* V$_6$PdPtSi$_4$ (Pm), -3% uniaxial strain along [010]: DFT-PBEsol average volume per atom 13.1 A^3/atom
* AgH$_2$OCl (Pmma), +2% biaxial strain in the (001) plane: DFT-PBEsol average volume per atom 13.4 A^3/atom
* La3RuPb (Pm-3m): PET-OMAD-S (machine-learned potential) average volume per atom 31.9 A^3/atom
* C$_4$F$_6$ (R$\bar{3}$m), at 6 GPa: r2SCAN+D3(BJ) average volume per atom 10.4 A^3/atom
* AuPd$_5$ (C2/m): DFT-PBEsol average volume per atom 14.9 A^3/atom
* SmRuGe (P4/nmm): PET-OMat-S (machine-learned potential) average volume per atom 20.9 A^3/atom [observed: SmRuGe (Pnma): volume = 19.11 Å³/atom (diffraction)]
* WTl$_2$Br$_6$ (Fm$\bar{3}$m), -2% biaxial strain in the (111) plane: r2SCAN+SOC average volume per atom 30.0 A^3/atom
* AuPd$_8$Ge$_2$ (C2/m), -1.5% biaxial strain in the (001) plane: MACE-MPA-0 (machine-learned potential) average volume per atom 15.5 A^3/atom
* SnTa$_2$S$_4$Se$_2$ (P3m1): vdW-DF3-opt2 average volume per atom 21.4 A^3/atom
* Mo$_6$Ta$_2$Ti (P$\bar{3}$1m): DFT (r2SCAN) average volume per atom 16.2 A^3/atom
* Zn$_3$CuPt$_4$ (I4/mmm), +3% biaxial strain in the (110) plane: DFT (r2SCAN) average volume per atom 14.5 A^3/atom
* La2Mn2O5 (Pbam): DFT-PBEsol average volume per atom 12.2 A^3/atom
* Au7Cu (I4/mmm): DFT-PBEsol average volume per atom 16.4 A^3/atom
* Mo2VReS8 (Imm2), -2.4% biaxial strain in the (010) plane: rev-vdW-DF2 average volume per atom 16.9 A^3/atom
* C$_8$H$_{12}$Cl$_4$N$_4$O$_2$V$_2$ (P$\bar{1}$): PET-OMat-S+D3(BJ) (machine-learned potential) average volume per atom 13.3 A^3/atom [observed: volume = 13.76 Å³/atom (120 K, diffraction)]
* Pt$_8$MoV (P4/m): DFT (r2SCAN) average volume per atom 15.0 A^3/atom